Calculated properties

Na3LiSe2 (P-4m2) / GGA-PBEsol / calculated band gap: 2.19 eV
WTiSi3C5 (P3m1), -2.4% uniaxial strain along [11-20], other dimensions held / HISS / calculated band gap: 0.00 eV
ZnHgTi2O6 (R3), +2.4% uniaxial strain along [0001] / HSE06 / calculated band gap: 3.86 eV
vanadium gallium antimonide V6GaSb (#200), keeping the V6SnSb lattice / HSE06 / calculated band gap: 0.00 eV
magnesium zinc sulfide MgZn2S3 (#156), P = 0.5 GPa / HSE06 / calculated band gap: 3.60 eV
akimotoite (magnesium metasilicate), -1.5% [1-100] uniaxial strain / mBJ / calculated band gap: 8.25 eV [expt.: unstrained MgSiO3 (enstatite, Pbca): band gap = 8.8 eV (300 K, normal-incidence specular reflectance)]
ordered Sn0.6Si0.4 (#44), -1% [010] uniaxial strain / LDA / calculated band gap: 0.00 eV
MnP-type nickel monosilicide (#62), +0.75% [010] uniaxial strain / HISS / calculated band gap: 0.00 eV [expt.: unstrained NiSi (Pnma): band gap = 0 eV (metallic, no gap)]
AgNCO (#63) / DD-r2SCANH / calculated band gap: 4.68 eV [expt.: optical gap = 4.0 eV (optical)]
cesium magnesium silver selenide CsMgAgSe2 (#67) / HSE06 / calculated band gap: 3.06 eV
intermetallic AgIn (#141) / HSE06 / calculated band gap: 0.00 eV
niobium cadmium carbide Nb2CdC (#194) / PBEsol+DMFT / calculated band gap: 0.00 eV
GaAl3N3As (#8), P = 6 GPa / HSE06 / calculated band gap: 0.00 eV
ordered Hg0.4Mg0.6S (#160) / r2SCAN+D4 / calculated band gap: 1.34 eV
Rb2KTeH (#123), +1% [100] uniaxial strain / r2SCAN+D3(BJ)-ATM / calculated band gap: 2.89 eV
scandium palladium aluminum silicide Sc3PdAl3Si2 (#189) / HSE06 / calculated band gap: 0.00 eV
K2CdSiS3Te (Cm) / GGA-PBEsol / calculated band gap: 1.20 eV
InGa2PSb2 (#156) / PBEsol+D3(BJ) / calculated band gap: 0.00 eV
Ta2NbCN2 (#6), +4.5% shear, axes [100] and [010] / HSE06 / calculated band gap: 0.00 eV
ordered PbSe0.8Te0.2 (#166), P = 2 GPa / LAK / calculated band gap: 0.95 eV
cubic indium nitride, (001)-plane biaxial strain: -1.2% / vdW-DF3-opt1 / calculated band gap: 0.00 eV [expt.: unstrained InN (zincblende, F-43m): band gap = 0.61 eV (direct)]
Cs4IF3 (Pm-3m) / MVS / calculated band gap: 5.44 eV
gold manganese sulfide AuMnS2 (#166), keeping the AuCoS2 lattice / r²SCAN (remark: doubtful: the cells may be in different spin or electronic states, so their differences needn't come from the stated change) / calculated band gap: 0.00 eV
yttrium scandium indium nitride YSc2InN (#123), +0.75% [110] uniaxial strain / HSE12 / calculated band gap: 0.00 eV